- FrRb2Ag3P2 in No. 166: PET-MAD-S 1.6 (machine-learned potential) volume 30.3 A^3/atom
- LuSc3N4 in No. 215: PET-MAD-S 1.6+D3(BJ) (machine-learned potential) volume 14.7 A^3/atom
- SrLaAgSSe2 in No. 63: DFT-HSE06 volume 26.5 A^3/atom
- ordered Mg0.5Cd0.5GeP2 in No. 82: DFT (LDA) volume 21.5 A^3/atom
- sodium dititanate in No. 12: DFT-r2SCAN volume 13.5 A^3/atom
- Hf2MoAg in No. 123: PET-MAD-S 1.6 (machine-learned potential) volume 19.0 A^3/atom
- M-yttrium tantalate, uniaxially strained by +3% along [100]: DFT-PBEsol volume 12.2 A^3/atom; vs observed: unstrained YTaO4 (P2/c): volume = 12.22 Å³/atom (diffraction)
- CaPdN in No. 123: PET-MAD-S 1.6 (machine-learned potential) volume 16.3 A^3/atom